NaMg$_{2}$Hf$_{2}$Ta$_{11}$ [P4/mmm, no. 123] by r2SCAN => formation energy per atom 0.05 eV atom⁻¹
La$_{5}$As$_{4}$Se [Immm, no. 71] by r2SCAN+rVV10 => average volume per atom 29.1 Å³ per atom
Cs$_{3}$K(TeO$_{3}$)$_{2}$ [P$\bar{3}$m1, no. 164] by r2SCAN+rVV10 => energy separation to the next conduction band at the CBM 1.13 eV, minimum energy spacing between the highest and second-highest valence bands near the band edge 0.00 eV, minimum eigenvalue of the hole effective-mass tensor 2.44 mₑ, maximum eigenvalue of the hole effective-mass tensor 18.83 mₑ, depth of the highest opposite-spin valence state below the valence band maximum 0.00 eV, energy separation to the next band at the valence band maximum 0.20 eV
CaSn$_{2}$Sb$_{2}$ [R$\bar{3}$m, no. 166], H$_\text{i}$ defect by r2SCAN => change in total magnetic moment of the cell on adding one H atom 0.00 Bohr magnetons
Zr$_{2}$Sn [P6$_{3}$/mmc, no. 194], (11$\bar{2}$0) surface by r2SCAN => specific surface energy 1.39 J m-2
α-PtO$_{2}$ [P$\bar{3}$m1, no. 164] by r2SCAN+rVV10 => magnetization M 0.00 μB/atom
Cu9O8(O2) [P21/c] by r2SCAN+U+rVV10 => magnetization M 0.00 μB/atom
BaAcSiO$_{3}$N [Pnma, no. 62] by r2SCAN => K$_{0}$ 105 GPa
CsLa$_{2}$SbTe$_{2}$ [P$\bar{3}$m1, no. 164], (0001) surface by r2SCAN+rVV10 (remark: may be polar) => specific surface energy 0.76 J m-2
MgZrN$_{2}$ [I4$_{1}$/amd, no. 141] by PBEsol => average volume per atom 11.3 Å³ per atom
CaBiZnVO$_{6}$ [P2$_{1}$, no. 4], (102) surface by r2SCAN => specific surface energy 0.61 J m-2
Ga$_{2}$S$_{3}$ [Cmc2$_{1}$, no. 36] by r2SCAN => E$_{b}$ (hydrogenic donor) 61.0 meV, donor Bohr radius 13.6 Å, static dielectric constant for point-charge screening 8.7
Cd$_{7}$GaSi$_{7}$BAs$_{12}$P$_{4}$ [P1, no. 1] by B3LYP => density 4.62 g/cm3, energy above the convex hull of competing phases 80 meV atom⁻¹
Zn$_{3}$RuI$_{8}$ [P6$_{3}$mc, no. 186] by HSE06+D3 => magnetization M 0.00 μB/atom
NaMg$_{2}$InTe$_{4}$ [I$\bar{4}$2m, no. 121] by HSE06 => calculated bandgap energy 2.68 eV
KCuTiSe2S [Cmcm], neutral Cu vacancy by r2SCAN => change in total supercell magnetisation on introducing a vacancy 0.00 Bohr magnetons
GdVSb$_{17}$As$_{5}$S$_{36}$ [P1, no. 1] by r2SCAN+rVV10 (remark: the magnetic order is undecided) => maximum on-site magnetic moment 6.98 Bohr magnetons, spontaneous magnetization 0.07 T, energetic preference for ferromagnetism over the lowest-lying alternative ordering 0.0 meV per magnetic atom
Hg4CdTe5 [Ima2] by r2SCAN+rVV10 => average volume per atom 39.2 Å³ per atom
Ti$_{2}$MoCo$_{6}$Ni$_{3}$ [R3m, no. 160], (0001) surface by RPBE => DFT-RPBE adsorption energy E$_{ads}$ of O -0.77 eV
LiMg$_{7}$Te$_{7}$Cl [P$\bar{4}$, no. 81] by r2SCAN+rVV10 => magnetization M 0.00 μB/atom
Nb$_{2}$S$_{3}$ [P$\bar{6}$m2, no. 187] by r2SCAN => K$_{0}$ 49 GPa
CsNbSe$_{2}$ [P6$_{3}$/mmc, no. 194] by DD-r2SCANH with spin-orbit coupling => calculated bandgap energy 0.72 eV
Na$_{8}$(O$_{2}$)(OH)$_{6}$ [P$\bar{1}$, no. 2] by derived from HSE06, and from the study of self-trapping (r2SCAN+rVV10, with the carrier's self-interaction removed) => calculated bandgap minus the depth of the self-trapped hole (STH) level 0.27 eV
D019 MgCd$_{3}$ [P6$_{3}$/mmc, no. 194] by r2SCAN+rVV10 => average volume per atom 20.6 Å³ per atom [experiment: volume = 21.22 Å³/atom (diffraction)]